DFT results

PBEsol predicts that a sheet of Sn4SO3 (remark: doubtful) has a VBM depth below vacuum of 5.22 eV.

r2SCAN gives the (1 0 0) face of tetragonal SrHfO3 (t_film = 5.7 Å) a VBM depth below vacuum of 5.55 eV.

revTPSS gives the (11-20) surface of Hg4ZnSe5 (space group R3m) (4.4 Å film) a VBM depth below vacuum of 5.55 eV.

revTPSS gives the (001) surface of LiAlO2 (space group P41212) (11.0 Å film) a VBM depth below vacuum of 6.32 eV.

PBEsol predicts that a (0001) film of Si3N4 (about 7 Å thick) has a VBM depth below vacuum of 5.81 eV.

PBE+D3(BJ) gives a (001)-oriented slab of lithium bromide (LiBr) (thickness ≈ 14 Å, Na substituted for the outermost Li) a VBM depth below vacuum of 6.09 eV.

optB88-vdW predicts that the (0 1 0) face of ordered Mg0.5Zn0.5O (space group Cm, monoclinic) (t_film = 5.0 Å) has a VBM depth below vacuum of 5.54 eV.

PBE gives the (0 0 1) face of potassium sodium gold oxide (KNa2AuO2) (space group Pnnm, orthorhombic) (t_film = 4.0 Å) a VBM depth below vacuum of 2.22 eV.

optB86b-vdW predicts that a two-dimensional (2D) nanosheet of indium telluride (InTe) (space group P-6m2, hexagonal) (2-layer) has a VBM depth below vacuum of 5.19 eV.

r2SCAN gives the (1 1 0) face of cesium potassium sulfide (CsKS) (space group F-43m, cubic) (t_film = 5.5 Å) a VBM depth below vacuum of 3.11 eV.

LDA gives the (010) surface of Ga4PAs3 (space group Cm) (4.0 Å film) a VBM depth below vacuum of 5.43 eV.

PBE+D3(BJ) gives a two-dimensional (2D) nanosheet of Bi2Sb2Te5Se (space group Cm, monoclinic) (2-layer) (remark: doubtful) a VBM depth below vacuum of 5.10 eV.

r2SCAN+rVV10 gives a sheet of alpha-SnSe (space group Pnma) (4 layers) a VBM depth below vacuum of 4.58 eV. Measurements on SnSe (orthorhombic (GeS-type, Pnma)) find an ionisation energy of 4.92 eV ((100) face, XPS secondary cut-off).

PBE0@PBE predicts that the (11-20) face of PbSnSSe (space group R3m, rhombohedral) (t_film = 6.3 Å) has a VBM depth below vacuum of 4.80 eV.

PBEsol predicts that the (0 0 1) face of low cristobalite (SiO2) (t_film = 7.0 Å) has a VBM depth below vacuum of 8.11 eV. Experiment gives SiO2 (amorphous) an ionisation energy of 9.4 eV.

r2SCAN+rVV10 gives the (10-10) surface of cinnabar-type HgSe (space group P3121) (6.2 Å film) a VBM depth below vacuum of 5.74 eV. Measurements on HgSe (F-43m) find an ionisation energy of 5.8 eV (photoelectric threshold).

PBE+D3(BJ) predicts that a two-dimensional (2D) nanosheet of β-GaTe (4-layer) has a VBM depth below vacuum of 4.61 eV. In the lab, GaTe (C2/m) shows an ionisation energy of 4.95 eV.

PBEsol predicts that the (10-10) surface of wurtzite ZnO (space group P63mc) (5.6 Å film) has a VBM depth below vacuum of 5.88 eV. When it is measured, the ionisation energy is 7.82 eV ((10-10) face).

HSE03 gives the (11-20) face of ordered AlP0.5As0.5 (space group R3m, rhombohedral) (t_film = 4.0 Å) a VBM depth below vacuum of 6.21 eV.

PBEsol+SOC gives the (1 1 0) face of zinc blende GaP (space group F-43m, cubic) (t_film = 7.8 Å) a VBM depth below vacuum of 5.42 eV. When it is measured, the ionisation energy is 6.01 eV ((110) face).

PBEsol predicts that the (001) surface of TeO2 (space group P43212) (5.6 Å film) has a VBM depth below vacuum of 5.97 eV.

PBEsol predicts that the (10-10) face of wurtzite GaAs (space group P63mc, hexagonal) (t_film = 10.4 Å) has a VBM depth below vacuum of 4.94 eV. As measured, GaAs (F-43m) has an ionisation energy of 5.47 eV (vacuum-cleaved surface).

PBE predicts that the (11-20) face of ordered Al0.5Ga0.5N (space group P3m1, trigonal) (t_film = 6.3 Å) has a VBM depth below vacuum of 5.82 eV.

LDA predicts that a two-dimensional (2D) nanosheet of Sb2SeTe2 (space group R3m, rhombohedral) (2-layer) (remark: doubtful) has a VBM depth below vacuum of 5.42 eV.